SrCaGe (Pnma): calculated and measured properties

Volume. Calculations give 29.5 Å³/atom with PET-OMAD-S (machine-learned potential), 30.41 Å³/atom with PET-MAD-S 1.6 (machine-learned potential), 29.67 Å³/atom with PBEsol, 30.52 Å³/atom with r2SCAN, 30.9 Å³/atom with HSE06, 31 Å³/atom with PET-OMat-S (machine-learned potential), 30.52 Å³/atom with r²SCANh, 30.11 Å³/atom with r²SCAN+rVV10, 30.98 Å³/atom with SevenNet-l3i5 (machine-learned potential), 31.02 Å³/atom with PBE, 29.91 Å³/atom with HSEsol and 29.68 Å³/atom with vdW-DF-C09. In the lab it is 30.77 Å³/atom (diffraction).